[GGA-PBE] ilmenite-type zinc metagermanate (R-3, No. 148), (11-20) slab, 5.0 Å thick layer: IP = 7.06 eV
[GGA-PBEsol] Au3In (Pmmn, No. 59), (100) slab, 9.4 Å thick layer: electronic DOS in a window of about ±0.2 eV centered on the Fermi energy = 0.371 states/eV per atom
[MACE-MPA-0 (machine-learned potential)] Al3InGa2As6 (P1, No. 1): ΔH_mix relative to In2GaAs3 (Imm2) and Al2GaAs3 (Imm2) = 8.759 meV/atom
[PET-MAD-S 1.6+D3(BJ) (machine-learned potential)] Zn4S2SeTe (Cm, No. 8), (010) slab, 8.1 Å thick layer: specific surface energy = 0.55 J m-2
[GFN1-xTB (tight binding)] In3GaN4 (P-43m, No. 215): isotropic aggregate V_S = 2.425 km/s, Debye temperature from elastic wave velocities = 320.0 K
[r²SCAN] Cs2MoTlF6 (Fm-3m, No. 225), (110) slab, 6.8 Å thick layer: net magnetic moment μ = 0.30 Bohr magnetons per atom
[r2SCAN+rVV10] fcc scandium: volume = 24.9 A^3/atom; vs experimental value: volume 23.41 Å³/atom (diffraction)
[GGA-PBEsol] Ruddlesden-Popper barium orthoplumbate, (001) slab, 19.9 Å thick layer: calculated lowest direct bandgap = 1.564 eV
[SevenNet-0 (machine-learned potential)] BaSnS2 (P21/c, No. 14), (010) slab, 18.7 Å thick layer: specific surface energy = 0.14 J m-2
[WC] Co3Tc (Pm-3m, No. 221): net magnetic moment μ = 0.31 Bohr magnetons per atom
[GGA-PBE] copper, neutral vacancy, 27-atom supercell, referenced to the pure elements (remark: doubtful: it includes the strain energy of another functional's geometry): E_f = 1.21 eV; vs experimental value: Cu (Fm-3m): vacancy formation energy 1.28 eV (best value from quenching and positron annihilation)
[r²SCAN] Ag3In (Cmmm, No. 65), neutral interstitial Ag, biaxial ε_∥ = +0.5% on (110), 32 atoms/cell: electronic DOS in a window of about ±0.4 eV centered on the Fermi energy = 0.269 states/eV per atom